Simulation summary

Task: estimate the MACE-MPA-0 (machine-learned potential) result for orthorhombic PbWO5 (Amm2).
Answer: average volume per atom 16 A^3/atom

Q: What does PET-OMat-S (machine-learned potential) give for rhombohedral Hf3Ge3N8 (R3)?
A: The K_0 is 148 GPa.

Q: What does PBE+U give for orthorhombic Ag2CoSi2O6 (Fdd2)?
A: The formation energy per atom is -2.1 eV atom⁻¹.

Task: estimate the GGA-PBEsol result for orthorhombic GaAlNP (Pmm2) ((001) plane strained biaxially by +1%) (remark: doubtful).
Answer: D(E) averaged from about 0.2 eV below to about 0.2 eV above E_F 0.029 states/eV per atom

Q: What does GGA-PBE give for trigonal GeSiO4 (P-3m1) (remark: doubtful)?
A: The reciprocal of the direction-averaged inverse hole effective mass is 1.966 m₀.

Q: What does GGA-PBEsol give for orthorhombic TiSi (Cmmm) (remark: without LO-TO splitting)?
A: The top zone-centre optical mode is 365 cm^-1.

Q: What does PW91 give for monoclinic CoCuTe4 (P21/c) ((001) plane strained biaxially by -1.5%)?
A: The D(E) averaged from about 0.4 eV below to about 0.4 eV above E_F is 0.446 states/eV per atom, the strain energy is 4.617 meV/atom and the mean in-plane stress (negative in compression) is -2.236 GPa.

Task: estimate the r2SCAN meta-GGA result for rhombohedral PbHgF3 (R3c) (using the CaHgF3 cell parameters).
Answer: D(E) averaged from about 0.2 eV below to about 0.2 eV above E_F 0.495 states/eV per atom

Q: What does DFT-LDA give for rhombohedral SiGe (R-3m) (uniaxial strain ∥ [0001]: +0.5%)?
A: The unit-cell parameter a is 3.898 Å, the c-axis lattice parameter is 19.16 Å, the calculated density is 3.980 g/cm3, the average nearest-neighbor distance ⟨d_NN⟩ is 2.364 Å, the shortest Si nearest-neighbour distance is 2.339 Å and the longest Si–X distance (X = first-shell neighbor) is 2.388 Å.

Task: estimate the PET-MAD-S 1.6 (machine-learned potential) result for InGaSb2 (P3m1) (-1% biaxial strain in the (10-10) plane).
Answer: strain energy 1.691 meV/atom and mean in-plane stress (negative in compression) -0.897 GPa

Task: estimate the GGA-PBE result for corundum-type In2O3 (R-3c).
Answer: calculated density 6.960 g/cm3, average nearest-neighbor distance ⟨d_NN⟩ 2.156 Å, unit-cell parameter a 5.578 Å, c-axis lattice parameter 14.75 Å and minimum distance from In to any other atom 2.156 Å
When it is measured, the density is 7.31 g/cm³ (rhombohedral, calculated from the unit cell) and a = 5.487, c = 14.51 Å (α, corundum).

Q: What does SCAN give for CdHfO3 (R3c) (remark: doubtful: it includes the strain energy of another functional's geometry)?
A: The formation energy per atom is -2.8 eV atom⁻¹.

Q: What does r2SCAN meta-GGA give for cubic Mn3AlC (Pm-3m) (ferromagnetic)?
A: The net magnetic moment μ is 1.7 μB per atom.
Experiment gives Mn3AlC (cubic perovskite, Pm-3m) a saturation moment per atom of 0.75 μB.

Q: What does revTPSS give for hexagonal Mo2NbN3 (P-6) (uniaxial strain ∥ [0001]: +1.5%)?
A: The D(E) averaged from about 0.2 eV below to about 0.2 eV above E_F is 0.799 states/eV per atom.

Q: What does r2SCAN+D3(BJ) give for MoN (P63/mmc)?
A: The average volume per atom is 10 A^3/atom.
Experiment gives MoN (P63mc) a volume of 10.01 Å³/atom (diffraction).

Task: estimate the DFT-LDA result for AgFeH4 (Cmmm).
Answer: net magnetic moment μ 0.3 μB per atom

Task: estimate the PBE0@PBE result for trigonal GeSi3 (P3m1).
Answer: calculated smallest valence-to-conduction band gap at the same k-point 1.832 eV

Task: estimate the LAK result for orthorhombic PbZrO3 (Amm2) ((001) plane strained biaxially by +3%).
Answer: calculated band-gap energy 3.3 eV

Q: What does GGA-PBE give for α-cristobalite SiO2 (-1.5% strain along [001], no Poisson relaxation) (remark: without LO-TO splitting)?
A: The top zone-centre optical mode is 1167 cm^-1.
As measured, unstrained SiO2 (P41212) has a highest zone-centre phonon of 1196 cm⁻¹ (powder, infrared spectroscopy).

Q: What does HSE06 hybrid DFT give for trigonal SiZrCrN3 (P3m1)?
A: The calculated band-gap energy is 0.0 eV.

Q: What does PET-OMAD-S (machine-learned potential) give for rhombohedral GaAl (R-3m) (under biaxial strain of -3% in the (0001) plane, other dimensions fixed)?
A: The strain energy is 14.90 meV/atom and the mean in-plane stress (negative in compression) is -5.246 GPa.

Q: What does PW91 give for NaCl-type SnSe?
A: The average volume per atom is 28 A^3/atom.
When it is measured, the volume is 27.27 Å³/atom (diffraction).

Q: What does optB86b-vdW give for orthorhombic BiTaTe4 (Pmn21) (remark: doubtful: it includes the strain energy of another functional's geometry)?
A: The formation energy per atom is -0.2 eV atom⁻¹.

Q: What does GGA-PBEsol give for hexagonal HgZnSe2 (P63mc)?
A: The formation energy per atom is -0.4 eV atom⁻¹.